DFT results

TiV5Sb2 (P-4m2) by DFT (PBEsol) => density of states within about 0.4 eV of the Fermi level 1.117 states/eV per atom
Ti3GaAl2 (C2/m), (100) surface, 16.9 Å film by DFT (r2SCAN) => mean distance to the nearest neighbour 2.773 Å, distance between the film's outermost nuclei 15.62 Å, shortest distance between two atoms 2.713 Å
BaFeTeO6 (P312), (11-20) surface, 5.1 Å film by DFT (r2SCAN) => mean distance to the nearest neighbour 1.901 Å, distance between the film's outermost nuclei 4.528 Å, shortest distance between two atoms 1.649 Å
Y4Zn3Sn (R-3m), (10-10) surface, 7.3 Å film by r2SCAN+rVV10 => density of states within about 0.2 eV of the Fermi level 0.830 states/eV per atom
TaMoGe2Si2 (Amm2) by DFT (PBEsol) => volume 14.6 Å³/atom
Ba2Sr2Au2O (I4/mmm) by MACE-MPA-0 (machine-learned potential) => bulk modulus 29 GPa
Ti5Mn4Cu (P4/mmm), (101) surface, 11.6 Å film by DFT (r2SCAN) (remark: doubtful) => surface energy 1.82 J/m2
CrIr (P4/mmm), (101) surface, 10.7 Å film by WC (remark: doubtful: it includes the strain energy of another functional's geometry) => surface energy 2.75 J/m2
Hf4ZrRh (P4/mmm), (110) surface, 4.5 Å film by DFT (r2SCAN) => surface energy 1.64 J/m2
monostrontium ruthenate (P63/mmc) by SevenNet-l3i5 (machine-learned potential) => elastic constant C44 24.60 GPa, highest zone-centre vibration of the computed cell 704.1 cm⁻¹, Poisson's ratio (Hill average) 0.370, longitudinal speed of sound in a polycrystal 5.316 km/s, transverse speed of sound in a polycrystal 2.413 km/s, elastic Debye temperature 343.7 K [measured: SrRuO3 (Pnma): Poisson's ratio 0.343 (polycrystal, 97% dense, ultrasonic pulse-echo), longitudinal speed of sound 6.312 km/s (polycrystal, 295 K, experimental column of Table IV), transverse speed of sound 3.083 km/s (polycrystal, 295 K, experimental column of Table IV); SrRuO3 (orthorhombic distorted perovskite, Pnma): Debye temperature 368 K (ceramic, calorimetric, thermal relaxation calorimetry)]
NaAu3ZrTe4 (P-43m), point defect Au_Na×, 36-atom cell by DFT (PBEsol) => theoretical widest gap near the Fermi level 0.438 eV, theoretical gap between filled and empty levels 0.438 eV
D024 TiPt3, point defect Hf_Ti (site 2 of 2), 1 in 8 by DFT (r2SCAN) => density of states within about 0.4 eV of the Fermi level 0.453 states/eV per atom
Y2ZnO4 (C2/m), point defect Hf_Y (site 2 of 2), 1 in 8 by DFT (PBEsol) => net spin moment of the cell 0.971 μB, largest spin moment on one atom 0.048 μB
Y2CI2, Sc substituting for Y in a sheet, 1 in 14 by DFT (PBEsol) => ionization potential 5.02 eV
Mg2LaZn2Sn2, (11-20) thin film, about 9 Å thick (on the ordered crystal's own axes) by hybrid DFT (HSE06) => work function 3.89 eV
NiCu5 (P-3m1), (11-20) surface, 3.8 Å film by WC => spin polarisation near the Fermi level -27.18 %, largest spin moment on one atom 0.632 μB
Ca2NiCu (R3m) by MACE-MPA-0 (machine-learned potential) (remark: without LO-TO splitting) => highest zone-center phonon 221 cm-1
TiV3C2P2 (P3m1), point defect N_i×, 32-atom cell by r2SCAN+D3(BJ) => density of states within about 0.4 eV of the Fermi level 0.413 states/eV per atom
molybdenum diphosphide (Cmc21), point defect Ti_Mo, 1 in 12 by rev-vdW-DF2 => density of states within about 0.4 eV of the Fermi level 0.233 states/eV per atom
W2Co3Ni3 (R32), (10-10) surface, 5.8 Å film by MACE-MPA-0 (machine-learned potential) => surface energy 2.59 J/m2
Y3C2 (R-3m), (11-20) surface, 9.0 Å film by DFT-LDA => density of states within about 0.2 eV of the Fermi level 0.434 states/eV per atom
CoPTe (P21/c), (001) surface, 11.5 Å film by hybrid DFT (HSE06) (remark: doubtful: it includes the strain energy of another functional's geometry) => surface energy 0.91 J/m2
ScHfRhZn (F-43m), Ni substituting for Rh, 1 in 8 by DFT (PBEsol) => density of states within about 0.4 eV of the Fermi level 0.716 states/eV per atom
TiSe (P-6m2), Te substituting for Se, 1 in 18 by PET-OMat-S (machine-learned potential) => substitution energy 1.29 eV